Computed values

With PBE, we obtain for Ni3Cu3Sn2 (space group Pm) a unit-cell parameter a of 5.363 Å, a unit cell dimension b of 4.318 Å, a lattice parameter c of 5.409 Å, a calculated density of 9.147 g/cm3, a mean nearest-neighbour (NN) spacing of 2.579 Å and a conventional-cell β of 118.9 degrees.
With PBE+D3(BJ), we obtain for BiSbSe2 (space group P3m1) a heat of formation of -0.27 eV per atom.
Calculations on Cd6SnSe7 (space group I4/mmm) with rev-vdW-DF2 (remark: doubtful) yield a DOS near EF (about ±0.4 eV) of 0.148 states/eV per atom.
Calculations on ordered Rb0.5Li0.5NbO3 (space group R3) with MACE-MPA-0 (machine-learned potential) (remark: without LO-TO splitting) yield a top zone-centre optical mode of 755 cm^-1.
Calculations on Ba2SrPbO (space group P4/mmm) ((001) biaxial strain, ε = +2.4%) with PBE (remark: without LO-TO splitting) yield a top zone-centre optical mode of 186 cm^-1.
Calculations on 2H-SiC (space group P63mc) (started as wurtzite) with r2SCAN yield a structural energy difference relative to the P63mc form of 4.19 meV per atom.
With PBEsol, we obtain for IrRu3Si4 (space group Pm) (remark: doubtful: it includes the strain energy of another functional's geometry) a heat of formation of -0.64 eV per atom.
Calculations on Ag2VOF5 (space group P3_1) with PBE+U yield a unit-cell parameter a of 5.565 Å and a lattice parameter c of 14.82 Å.
Calculations on Cs2PbSnI6 (space group P4/m) (-2% biaxial strain in the (001) plane) with PBEsol yield a strain component in the direction normal to (001) of 0.968 %.
With LDA, we obtain for Co3PtSi8 (space group Cmmm) (at 4 GPa) a DOS near EF (about ±0.4 eV) of 0.285 states/eV per atom.
With MACE-MPA-0 (machine-learned potential), we obtain for ordered Cs0.5K0.5Fe2As2 (space group Cmmm) (under uniaxial strain of -0.75% in the [100] direction) an elastic strain energy of 0.328 meV per atom and a longitudinal stress in uniaxial tension (+) or compression (−) of -0.663 GPa.
With r2SCAN, we obtain for beta-TaNO (space group P21/c) a unit-cell parameter a of 4.979 Å, a unit cell dimension b of 5.043 Å, a lattice parameter c of 5.195 Å, a calculated density of 10.89 g/cm3, a mean nearest-neighbour (NN) spacing of 2.026 Å and a conventional-cell β of 99.57 degrees. In experiments on it, a = 4.967, b = 5.035, c = 5.183 Å (baddeleyite (monoclinic), 300 K, powder XRD, on the paper's own axes).
With r2SCAN, we obtain for Hf2Rh (space group I4/mcm) an average volume per atom of 19.3 Å³/atom.
Calculations on Co (space group Fm-3m) with PBE yield a bulk modulus K of 214 GPa. Measurements on it find a bulk modulus of 187 GPa (fcc).
With r2SCAN, we obtain for dicobalt silicide (Co2Si) (space group P6_3/mmc) (under 6 GPa) a unit-cell parameter a of 3.825 Å, a lattice parameter c of 4.788 Å, a calculated density of 7.988 g/cm3 and a mean nearest-neighbour (NN) spacing of 2.270 Å. When Co2Si (Pnma) at ambient pressure is measured, the density is 7.28 g/cm³ (273 K).
With PET-OMat-S (machine-learned potential), we obtain for rock-salt scandium monoselenide (space group Fm-3m) a longitudinal sound speed in the polycrystalline material of 4.926 km s⁻¹, a polycrystalline shear wave velocity of 2.445 km s⁻¹ and a θD^el of 298.0 K.
With optB86b-vdW, we obtain for a sheet of MoVS4 (-1% in-plane uniaxial strain perpendicular to the shortest lattice vector) a DOS near EF (about ±0.2 eV) of 0.549 states/eV per atom, an elastic strain energy of 1.071 meV per atom and an in-plane uniaxial stress (+ tensile, − compressive) of -1.081 N/m.
Calculations on Mn2AuZn (space group P4/mmm) with SevenNet-l3i5 (machine-learned potential) (remark: doubtful: it relaxed to a cell whose proportions differ from the given one's by over 8%) yield an average volume per atom of 15.7 Å³/atom.
With PBEsol, we obtain for niobium pentoxide (Nb2O5) (space group Pbam) (remark: without LO-TO splitting) a top zone-centre optical mode of 985 cm^-1. In experiments on Nb2O5 (H, P2/m), the highest zone-centre phonon is 995 cm⁻¹ (298 K).
With rigid-ion Morse (force field), we obtain for ordered Sn0.5Si0.5O2 (space group Ima2) an average volume per atom of 25.1 Å³/atom.
Calculations on TiSi5C6 (space group R3) with rev-vdW-DF2 yield an effective mass of electrons of 0.68 m₀.
Calculations on TaMo3S8 (space group P-6m2) ((0001) biaxial strain, ε = +3%) with vdW-DF-cx yield a DOS near EF (about ±0.4 eV) of 0.183 states/eV per atom, an elastic strain energy of 26.46 meV per atom and an average in-plane normal stress (+ tensile, − compressive) of 7.494 GPa.
Calculations on ordered Hf0.5Zr0.5O2 (space group P-4m2) ((001) biaxial strain, ε = +1%) with PBEsol yield a unit-cell parameter a of 3.605 Å, a lattice parameter c of 5.134 Å, a calculated density of 8.306 g/cm3, a mean nearest-neighbour (NN) spacing of 2.077 Å, a smallest first-neighbour distance of hafnium of 2.071 Å and a largest Hf–ligand distance in the first coordination shell of 2.071 Å.
With LDA, we obtain for CoMnP (space group P-62m) a total magnetic moment per atom of 0.89 μ_B/atom. In experiments on CoMnP (Pnma), the net moment is 1.01 μB/atom (from the magnetisation).